DFT results

DFT (r2SCAN) run on wurtzite AlAs (remark: doubtful: it includes the strain energy of another functional's geometry) finished: ΔHf = -0.63 eV/atom [expt.: AlAs (F-43m): formation enthalpy = -27.8 kcal/mol (298 K)]
DFT (LDA) run on MnP-type PdSn (remark: doubtful: it includes the strain energy of another functional's geometry) finished: ΔHf = -0.50 eV/atom
PET-OMAD-S+D3(BJ) (machine-learned potential) run on gallium scandium aluminum arsenide Ga₄ScAlAs₆ (space group Cm, no. 8) finished: ΔHf = -0.33 eV/atom
DFT (PBEsol) run on HfTaC2 (space group P4/mmm) finished: ΔHf = -0.87 eV/atom
MACE-MPA-0+D3(BJ) (machine-learned potential) run on TiGeO₄ (space group Cmmm, no. 65) finished: ΔHf = -2.54 eV/atom
SevenNet-0 (machine-learned potential) run on silver indium telluride AgInTe₂ (space group R3m, no. 160) (remark: doubtful: it relaxed to a cell whose proportions differ from the given one's by over 8%) finished: ΔHf = -0.13 eV/atom [expt.: AgInTe2 (I-42d): formation enthalpy = -115.1 kJ/mol (powder, 298 K, solid-state EMF at 420-489 K)]
SevenNet-0 (machine-learned potential) run on Ag4GeCS6 (space group Cm) finished: ΔHf = -0.02 eV/atom
PET-MAD-S 1.6 (machine-learned potential) run on Ca3MgF8 (space group Pm-3m) finished: ΔHf = -4.09 eV/atom
SevenNet-l3i5+D3(BJ) (machine-learned potential) run on beta-MgCl2 (space group P-3m1), sheet, 1 layer finished: ΔHf = -1.95 eV/atom
DFT (LDA) run on tantalum molybdenum sulfide TaMoS₄ (space group Pmmn, no. 59) (remark: doubtful: it includes the strain energy of another functional's geometry) finished: ΔHf = -1.16 eV/atom
revPBE run on iridium cobalt silicide IrCoSi₂ (space group P2₁, no. 4) (remark: doubtful: it includes the strain energy of another functional's geometry) finished: ΔHf = -0.51 eV/atom
optB88-vdW run on ordered Hf₀.₅Zr₀.₅N (space group P6̄m2, no. 187) (remark: doubtful: it includes the strain energy of another functional's geometry) finished: ΔHf = -1.97 eV/atom
DFT (PBE) run on ordered ZnSe₀.₅Te₀.₅ (space group P3m1, no. 156) finished: ΔHf = -0.55 eV/atom
DFT (r2SCAN) run on In₂GaAl₄PAs₆ (space group Cm, no. 8) (remark: doubtful: it includes the strain energy of another functional's geometry) finished: ΔHf = -0.53 eV/atom
DFT (PBE) run on Al₄P₂S₃ (space group P6̄m2, no. 187) finished: ΔHf = -0.48 eV/atom
r2SCAN+rVV10 run on ordered Sn₀.₅Si₀.₁₂₅Ge₀.₃₇₅O₂ (space group Immm, no. 71) finished: ΔHf = -1.99 eV/atom
rev-vdW-DF2 run on Sn₂SiS₄ (space group P2₁/c, no. 14) finished: ΔHf = -0.67 eV/atom
MACE-MPA-0 (machine-learned potential) run on Mn-Fe-Ni compound MnFe₂Ni₂ (space group I4mm, no. 107) finished: ΔHf = 0.01 eV/atom
AM05 run on ordered Hf₀.₅Zr₀.₅O₂ (space group P2₁, no. 4) finished: ΔHf = -3.55 eV/atom
DFT (PBEsol) run on ordered In₀.₅Ga₀.₅P (space group Pmn2₁, no. 31) finished: ΔHf = -0.27 eV/atom
DFT (LDA) run on CaCu5-type LaNi5 (space group P6/mmm) finished: ΔHf = -0.25 eV/atom [expt.: formation enthalpy = -157.8 kJ/mol (298 K, direct reaction calorimetry)]
PET-OMAD-S (machine-learned potential) run on TiIn (space group P4/mmm) finished: ΔHf = -0.21 eV/atom
rev-vdW-DF2 run on gallium aluminum selenide GaAlSe₃ (space group Cm, no. 8) (remark: doubtful: it includes the strain energy of another functional's geometry) finished: ΔHf = -0.63 eV/atom
revTPSS run on K₂NaTaNb₂O₉ (space group Pm, no. 6) (remark: doubtful: it includes the strain energy of another functional's geometry) finished: ΔHf = -2.44 eV/atom